Simulation summary

* Co2B (dicobalt boride) in I4/mcm, No. 140: PET-OMat (a learned potential that was trained on PBE), at its own relaxed structure and not DFT's formation energy per atom -0.3 eV/atom
* eta-TiNi3 in P63/mmc: HSE06+D3 formation energy per atom -0.5 eV/atom [experiment: formation enthalpy = -140.3 kJ/mol]
* Pb2O3 (dilead trioxide) in P2_1/c, No. 14: optB86b-vdW formation energy per atom -1.1 eV/atom [experiment: formation enthalpy = -491.7 kJ/mol (298 K)]
* spinel Sn3N4 in Fd-3m: DFT-LDA formation energy per atom -0.1 eV/atom
* baryte (barium sulphate): revPBE formation energy per atom -2.1 eV/atom [experiment: formation enthalpy = -1473.2 kJ/mol (298 K)]
* rock-salt baria: HSE06 hybrid DFT formation energy per atom -2.6 eV/atom [experiment: formation enthalpy = -553.5 kJ/mol (NaCl type, 298 K)]
* Lu5Sn3 in P63/mcm: vdW-DF2 formation energy per atom -0.5 eV/atom
* K2B4O7 in P-1: r2SCAN meta-GGA formation energy per atom -2.6 eV/atom [experiment: K2B4O7 (phase not stated): formation enthalpy = -796.9 kcal/mol, or -2.658 eV/atom (polycrystal, 298 K, solution calorimetry)]
* B2 ScRh in Pm-3m, No. 221: PBE0 formation energy per atom -1.3 eV/atom [experiment: formation enthalpy = -189 kJ/mol, or -0.9794 eV/atom (powder, direct synthesis calorimetry)]
* SnNb2O6 (tin niobate) in C2/c, No. 15: r2SCAN+D3 formation energy per atom -2.6 eV/atom
* CuSCN in Pbca: revTPSS formation energy per atom 0.3 eV/atom
* D024 ZrPd3 in P6_3/mmc, No. 194: PET-OMat (a learned potential that was trained on PBE), at its own relaxed structure and not DFT's formation energy per atom -0.8 eV/atom [experiment: formation enthalpy = -338 kJ/mol]
* orthorhombic dipotassium sulfate: BLYP formation energy per atom -1.8 eV/atom [experiment: formation enthalpy = -1437.8 kJ/mol (arcanite, 298 K)]
* BaSn2S5 in Pccn: r2SCAN meta-GGA formation energy per atom -1.0 eV/atom
* D019 yttrium trialuminide in P6_3/mmc, No. 194: optB86b-vdW formation energy per atom -0.5 eV/atom [experiment: formation enthalpy = -185.6 kJ/mol (Calvet calorimetry)]
* C40 NbSi2 in P6222: vdW-DF3-opt2 formation energy per atom -0.6 eV/atom [experiment: formation enthalpy = -32.1 kcal/mol (298 K)]
* Cs2HgSe2 in Pbam, No. 55: r2SCAN-L formation energy per atom -1.0 eV/atom
* orthorhombic samarium monoaluminate: MS2 formation energy per atom -3.4 eV/atom [experiment: formation enthalpy = -1790 kJ/mol (perovskite, 298 K)]
* BaTiSi3O9 in P-6c2, No. 188: GGA-PBEsol formation energy per atom -3.0 eV/atom
* Cs2AgF4 in Cmce: revTPSS formation energy per atom -2.0 eV/atom
* DyNiSb in F-43m: rVV10 formation energy per atom -0.8 eV/atom
* B2 RhGa in Pm-3m, No. 221: optB86b-vdW formation energy per atom -0.7 eV/atom [experiment: formation enthalpy = -146.4 kJ/mol (powder, high-temperature direct synthesis calorimetry)]
* willemite (zinc orthosilicate): rev-vdW-DF2 formation energy per atom -2.1 eV/atom [experiment: formation enthalpy = -1644 kJ/mol (willemite, 298 K)]
* Nd3Te4 in I-43d, No. 220: revPBE+D3 formation energy per atom -1.5 eV/atom
* orthorhombic arsenic anhydride: revPBE formation energy per atom -0.9 eV/atom [experiment: formation enthalpy = -924.9 kJ/mol]
* gahnite (zinc aluminate): revPBE formation energy per atom -2.4 eV/atom [experiment: formation enthalpy = -2071.1 kJ/mol (cubic, 298 K)]
* B19 TiPt: OFR2 formation energy per atom -1.0 eV/atom
* rhombohedral cesium triiodogermanate: PBE+D3 formation energy per atom -0.9 eV/atom
* berthierite (FeSb2S4) in Pnma: HSE06, corrected for spin-orbit coupling formation energy per atom -0.4 eV/atom [experiment: formation enthalpy = -256.2 kJ/mol (298.15 K, critical compilation of equilibrium and calorimetric data)]
* tetragonal thallium monoselenide in I4/mcm, No. 140: rVV10 formation energy per atom -0.3 eV/atom [experiment: formation enthalpy = -61.3 kJ/mol (298 K)]
* Bi4Si3O12 in I-43d: HSE06 hybrid DFT formation energy per atom -2.0 eV/atom
* Ta4AlC3 MAX phase: SCAN formation energy per atom -0.5 eV/atom